Within r2SCAN, tetragonal Bi2VTi4 in #140 is found to have a net magnetization of 0.0 Bohr magnetons per atom.
Within r²SCAN+rVV10, tetragonal Al6Fe5 in #139 is found to have a bulk modulus of 126 GPa.
Within Boltzmann equation in r²SCAN, with Hg's mass set to 65.4, tetragonal HgMgSe2 in #122 (temperature: 300, grain: 20, mass of: Hg, mass: 65.4) is found to have a r2SCAN Boltzmann-transport lattice thermal conductivity κ_lat at 300 K, averaged over x, y and z, with the mass of one element artificially changed of 1.38 W m⁻¹ K⁻¹, a lattice thermal conductivity along the most conductive direction at 300 K (BTE, r2SCAN, atomic mass of one element changed) of 1.49 W m⁻¹ K⁻¹, a lattice thermal conductivity along the least conductive direction at 300 K (BTE, r2SCAN, one element's atomic mass modified) of 1.33 W m⁻¹ K⁻¹, a r2SCAN-BTE phonon thermal conductivity anisotropy factor (highest/lowest direction) at 300 K after changing the atomic mass of one element of 1.12, an isotopically pure average lattice thermal conductivity at 300 K (r2SCAN, BTE, one element's mass changed) of 1.40 W m⁻¹ K⁻¹ and a mean phonon Γ/ω at 300 K (r2SCAN BTE, atomic mass of one species altered) of 3.59 %.
orthorhombic Co2Sc3Ge3 in #63 was studied in r²SCAN+rVV10, where its average interband ε_2 from 800 to 2500 nm equals 28.9, its spectrally averaged (700–1350 nm) volume-normalised absorption of a small nanosphere in water equals 4.7 μm² per μm³ and its spectrally averaged (400–700 nm) volume-normalised absorption of a small nanosphere in water equals 14.4 μm² per μm³.
cubic Zn4B6O12Se in #217 was studied in r2SCAN, where its average volume per atom equals 10 Å^3/atom. When it is measured, the volume is 9.85 Å³/atom (180 K, diffraction).
orthorhombic In4Pt2Ac in #62 was studied in r2SCAN, where its net magnetization equals 0.0 Bohr magnetons per atom.
tetragonal SnZnCs2Te4 in #121 was studied in HSE06, where its average volume per atom equals 40 Å^3/atom.
orthorhombic Zr3O3N2 in #63 was studied in an independent-particle absorption spectrum (r²SCAN+rVV10, shifted to HSE06's gap), where its calculated absorption onset relative to the band gap equals 0.14 eV, its birefringence at a wavelength of 589 nm equals 0.189 and its refractive index at a wavelength of 589 nm equals 2.33.
Within r²SCAN with independent particles and HSE06's gap, at long wavelengths, monoclinic Zn(N3)2 (zinc azide) in #5 is found to have a long-wavelength birefringence in the independent-particle approximation of 0.641 and an independent-particle refractive index in the long-wavelength limit of 1.86.
Within AMSET (on r²SCAN's bands), monoclinic Zn3TeSe2 in #9 (wavelength: 580, thickness: 500, diameter: 5, bias: 0, gap: G0W0, bands: semilocal) is found to have an electron drift mobility in the photodiode of 549.9 cm2/V·s and a photodiode hole mobility μ_h of 48.2 cm2/V·s.
orthorhombic ZrSc3N4 in #65 was studied in r²SCAN, with independent particles, where its optical constant k of the film at 365 nm equals 0.93 and its Re(ñ) of the film at 365 nm equals 2.79.
Within r2SCAN, monoclinic Sc5CO5 in #12 is found to have an intrinsic resistivity at 300 K of 24 micro-ohm cm.
The (10-10) surface of D019 yttrium trialuminide in #194 was studied in r2SCAN, where its surface formation energy equals 1.1 J/m^2.
Within r²SCAN+DMFT at 600 K with a fixed double counting, TbFeSi in P4/nmm is found to have a relative change in resistivity for a tenfold reduction in the assumed scattering rate of 70 %.
tetragonal Ag3Ca5 in #140 was studied in r2SCAN, where its net magnetization equals 0.0 Bohr magnetons per atom.
rhombohedral In4YLi3 in #166 was studied in isotropic Eliashberg theory in r²SCAN, where its isotropic Eliashberg T_c equals 3.6 K.